Q: What does MACE-MPA-0 (machine-learned potential) give for CoPd2Ge4 [C2/m]?
A: The K_0 is 106 GPa.

Q: What does PET-OMat-S (machine-learned potential) give for Ti3WAlCo [Amm2]?
A: The K_0 is 139 GPa.

Task: estimate the PET-OMAD-S (machine-learned potential) result for GaAl4PAs4 [Imm2].
Answer: K_0 69 GPa

Task: estimate the PET-OMat-S (machine-learned potential) result for La4PtZn2Pd [Pmm2].
Answer: K_0 53 GPa

Task: estimate the DFT (r2SCAN) result for delafossite AgScO2 [R-3m].
Answer: K_0 137 GPa

Task: estimate the MACE-MPA-0 (machine-learned potential) result for Cu4ZrSnO6 [Cm].
Answer: K_0 87 GPa

Q: What does HSE06+D3 give for BaBi2O4 [R-3m]?
A: The K_0 is 44 GPa.

Q: What does PET-OMat-S (machine-learned potential) give for FeIr3Pd3 [Cm] (remark: not the ground state)?
A: The K_0 is 110 GPa.

Q: What does DFT (r2SCAN) give for Tl3MnCl5 [I4/mcm]?
A: The K_0 is 20 GPa.

Task: estimate the DFT-PBEsol result for TeSe [P1].
Answer: K_0 36 GPa

Task: estimate the DFT-PBEsol result for Ir2Pt [P-3m1].
Answer: K_0 351 GPa

Q: What does DFT-PBEsol give for La3Rh2NiSn3 [P-62m]?
A: The K_0 is 101 GPa.

Task: estimate the PET-OMat-S (machine-learned potential) result for FePtSb6 [C2/m].
Answer: K_0 85 GPa

Q: What does hybrid DFT (HSE06) give for FrAg2CuTe2 [C2/m]?
A: The K_0 is 9 GPa.

Q: What does BEEF-vdW give for Ti2Co3Zn [R-3m]?
A: The K_0 is 173 GPa.

Task: estimate the SevenNet-l3i5 (machine-learned potential) result for LaIrPtSi2 [P4/nmm].
Answer: K_0 148 GPa

Task: estimate the PET-OMAD-S (machine-learned potential) result for ZnZrPd2 [P63/mmc] (lattice parameters set to MgZrPd2 values).
Answer: K_0 115 GPa

Q: What does PET-MAD-S 1.6 (machine-learned potential) give for ordered YTe0.5S0.5 [P63/mmc]?
A: The K_0 is 71 GPa.

Q: What does DFT-PBEsol give for Mn15Co [Cmmm] (remark: doubtful)?
A: The K_0 is 121 GPa.

Q: What does EAM (force field) give for MgZrNi4 [F-43m]?
A: The K_0 is 144 GPa.

Q: What does PET-MAD-S 1.6 (machine-learned potential) give for PdPtB [Fdd2]?
A: The K_0 is 179 GPa.

Q: What does DFT-PBEsol give for Li2Ta2Se3S [P3m1]?
A: The K_0 is 80 GPa.

Task: estimate the hybrid DFT (HSE06) result for Zr2GaB [R-3m].
Answer: K_0 109 GPa

Q: What does DFT-PBEsol give for Mg3Zn4Te7 [Cm]?
A: The K_0 is 43 GPa.

Q: What does PET-MAD-S 1.6 (machine-learned potential) give for SnGe6S2Se5 [C2/m]?
A: The K_0 is 41 GPa.

Task: estimate the optB88-vdW result for CaSe [P63/mmc].
Answer: K_0 50 GPa
In experiments on CaSe (Fm-3m), the bulk modulus is 51 GPa (equation of state).

Task: estimate the SevenNet-l3i5 (machine-learned potential) result for Sn3NO4F3 [R3].
Answer: K_0 10 GPa

Task: estimate the DFT (r2SCAN) result for Ta6WMo5 [Immm].
Answer: K_0 243 GPa

Task: estimate the CHGNet 0.3.0 (machine-learned potential) result for Y3VO6 [R3].
Answer: K_0 129 GPa

Q: What does DFT-PBEsol give for Ni2GaSnAl [P21/m]?
A: The K_0 is 130 GPa.

Q: What does BEEF-vdW give for FeCo2Zn [Fm-3m]?
A: The K_0 is 163 GPa.

Task: estimate the DFT (LDA) result for Pb2AuO2I [R-3m].
Answer: K_0 62 GPa